First-principles data

Task: estimate the PBE result for a (110)-oriented surface of NbRu2Al (P4/mmm) (t_film = 4.4 Å).
Answer: work function 4.55 eV

Task: estimate the PW91 result for a (110)-oriented surface of nickel hydride (Fm-3m) (t_film = 21.1 Å).
Answer: work function 4.52 eV

Q: What does LDA give for a two-dimensional crystal of RhAsI (P3m1) (3 layers thick) (remark: doubtful)?
A: The work function is 4.79 eV.

Q: What does PBE give for a (10-10)-oriented surface of TaMoN2 (P-3m1) (t_film = 9.9 Å)?
A: The work function is 4.28 eV.

Task: estimate the PBE result for a (10-10) surface slab of zirconium nitride (≈8 Å thick, Zr → Nb substitution at the outermost Zr sites).
Answer: work function 3.54 eV

Task: estimate the PBEsol result for a (010)-oriented surface of MoGeSi (P21/m) (t_film = 3.4 Å).
Answer: work function 4.61 eV

Q: What does LDA give for a (001) surface slab of Mg2ZnO3 (≈9-Å-thick layer, film plane {110} in the underlying cubic frame, outermost Mg exchanged for Cu)?
A: The work function is 6.03 eV.

Task: estimate the PBEsol result for a (100)-oriented surface of platinum tetrafluoride (Fdd2) (t_film = 11.6 Å).
Answer: work function 8.03 eV

Q: What does PBEsol give for a (111)-oriented surface of fcc rhodium (t_film = 6.6 Å)?
A: The work function is 5.20 eV.
In experiments on it, the work function is 5.46 eV (single crystal, (111) face, recommended value from a review of measurements).

Q: What does HSE06 give for a (11-20) surface slab of ordered TaAs0.5P0.5 (≈10 Å thick, As → Si substitution at the outermost As sites) (remark: doubtful: this k-mesh is coarse for a metal)?
A: The work function is 4.28 eV.

Q: What does LDA give for a (001)-oriented surface of yttrium dodecaboride (Fm-3m) (t_film = 11.2 Å)?
A: The work function is 5.56 eV.
Measurements on YB12 (Fm-3m) find a work function of 4.59 eV (298 K).

Q: What does r2SCAN give for a (111)-oriented surface of B32 LiZn (t_film = 14.0 Å)?
A: The work function is 2.92 eV.

Task: estimate the PBEsol result for a (100)-oriented surface of calcium copper oxychloride (I4/mmm) (t_film = 9.6 Å).
Answer: work function 4.52 eV

Q: What does PBE give for a (001)-oriented surface of rock-salt holmium nitride (t_film = 4.8 Å)?
A: The work function is 1.84 eV.

Q: What does PBEsol give for a (110) surface slab of PbBi (≈12-Å-thick layer, film plane {100} in the underlying cubic frame, outermost Pb exchanged for In)?
A: The work function is 3.85 eV.

Q: What does PBE give for a two-dimensional crystal of Ba4ZrSn3P4Cl4 (remark: doubtful)?
A: The work function is 3.49 eV.

Task: estimate the LDA result for a (11-20)-oriented surface of layered LiTiO2 (t_film = 7.2 Å).
Answer: work function 2.72 eV

Task: estimate the LDA result for a (10-11)-oriented surface of Cu4Al (R-3m) (t_film = 6.8 Å).
Answer: work function 4.56 eV

Task: estimate the optB86b-vdW result for a (110) surface slab of PdZnAl (~8 Å thick).
Answer: work function 4.21 eV

Task: estimate the PBEsol result for a (001)-oriented surface of Ti2CrSi6 (C222) (t_film = 12.9 Å) (remark: doubtful).
Answer: work function 3.45 eV

Task: estimate the PBEsol result for the (100) surface of HfZrN2 (Pmmn) (9.4 Å film).
Answer: work function 3.85 eV

Q: What does PBE give for a (11-20) surface slab of LiPd (~10 Å thick)?
A: The work function is 3.41 eV.

Q: What does PBE give for a (110)-oriented surface of lanthanum aluminum germanide (I41md) (t_film = 4.5 Å)?
A: The work function is 3.37 eV.

Task: estimate the PBE result for a sheet of ZrTiTe2Se2.
Answer: work function 5.02 eV